Computed values

Fe₃O₅B (P2/m) by r2SCAN+U → volume 10.0 Å³ per atom [expt.: volume 9.95 Å³/atom (diffraction)]
scandium fluoride (P6₃22) by r²SCAN → volume 13.6 Å³ per atom [expt.: ScF3 (Pm-3m): volume 16.15 Å³/atom (300 K, diffraction)]
ytterbium ferrite (R3c) by r²SCAN → volume 11.5 Å³ per atom [expt.: YbFeO3 (Pnma): volume 11.01 Å³/atom (diffraction)]
SnGaAg₃O₅ (P-1), NSP calculation by r2SCAN+rVV10 → volume 13.3 Å³ per atom